According to DFT (PBEsol), ordered InP$_{0.4}$As$_{0.4}$Sb$_{0.2}$ [#5] has a volume of 28.2 Å³/atom.
At the rev-vdW-DF2 level, GeMgO$_3$ [#11] (at 1 GPa) shows a volume of 12.0 Å³/atom. Experimentally, GeMgO3 (C2/c) at ambient pressure has a volume of 10.88 Å³/atom (293 K, diffraction).
At the hybrid DFT (HSE06) level, LaSiZn [#187] shows a volume of 22.7 Å³/atom.
At the MACE-MPA-0 (machine-learned potential) level, O$_2$Si [#19] (-0.5% biaxial strain in the (001) plane) shows a volume of 15.4 Å³/atom. Experiment gives unstrained O2Si (P212121) a volume of 15.57 Å³/atom (diffraction).
According to DFT (PBEsol), Cs2KAg3O6 [C2/m] has a volume of 18.1 Å³/atom.
At the DFT (r2SCAN) level, Mg2NiO3 [Immm] shows a volume of 9.1 Å³/atom.
According to rVV10, C$_5$H$_3$I$_2$N [#42] (at 3 GPa) has a volume of 13.7 Å³/atom. As measured, C5H3I2N (Fmm2) at ambient pressure has a volume of 16.30 Å³/atom (148 K, diffraction).
At the DFT (PBEsol) level, MgPb2ZnS4 [I-4] shows a volume of 26.6 Å³/atom.
According to OFR2, Cd$_2$N$_4$NbW [#187] has a volume of 11.6 Å³/atom.
At the DFT (r2SCAN) level, HgPb$_3$Te$_4$ [#1] (P1 order with 46% unlike pairs) shows a volume of 34.8 Å³/atom.
At the rVV10 level, C5H4N2O2 [P21/m] shows a volume of 9.6 Å³/atom. In the lab, it shows a volume of 10.17 Å³/atom (293 K, diffraction).
At the r2SCAN+rVV10 level, ordered Co$_2$VSi$_{1.5}$Ge$_{0.5}$ [#38] shows a volume of 12.7 Å³/atom.
At the hybrid DFT (HSE06) level, HfNa$_2$PbSe$_4$ [#10] shows a volume of 25.5 Å³/atom.
At the PET-MAD-S 1.6 (machine-learned potential) level, As$_4$CuHf$_2$ [#115] shows a volume of 18.3 Å³/atom.
According to hybrid DFT (HSE06), AgLaO$_8$W$_2$ [#82] (+0.5% uniaxial strain along [110]) has a volume of 14.3 Å³/atom.
According to DFT (r2SCAN), AlGaLaZn$_2$ [#44] (+0.5% biaxial strain in the (001) plane) has a volume of 19.7 Å³/atom.
According to WC, O$_3$RhSr [#194] has a volume of 13.0 Å³/atom.
At the PET-OMat-S (machine-learned potential) level, Al$_5$In$_2$P$_5$Sb$_2$ [#160] (+3% uniaxial strain along [11-20]) shows a volume of 25.3 Å³/atom.
At the GFN1-xTB (tight binding) level, ordered In$_{0.8}$Al$_{0.2}$P$_{0.8}$As$_{0.2}$ [#160] (+2% biaxial strain in the (11-20) plane) shows a volume of 26.2 Å³/atom.
According to DFT (r2SCAN), ordered Ba$_3$Mo$_{0.5}$W$_{1.5}$O$_9$ [#146] has a volume of 14.9 Å³/atom.
At the DFT (r2SCAN) level, SnSiGeO6 [P1] shows a volume of 14.4 Å³/atom.
At the AM05 level, WRuCu [I4mm] shows a volume of 13.5 Å³/atom.
At the DFT (r2SCAN) level, ordered Ta$_{0.5}$Nb$_{0.5}$W [#47] (+1.5% biaxial strain in the (001) plane) shows a volume of 17.0 Å³/atom.
At the hybrid DFT (HSE06) level, rhombohedral perovskite GaLaO$_3$ shows a volume of 11.8 Å³/atom. Experiment gives it a volume of 11.91 Å³/atom (diffraction).